Task: estimate the PBE result for wurtzite InN (P63mc).
Answer: atomic volume 16.0 Å^3/atom
As measured, InN (P63mc) has a volume of 15.39 Å³/atom (diffraction).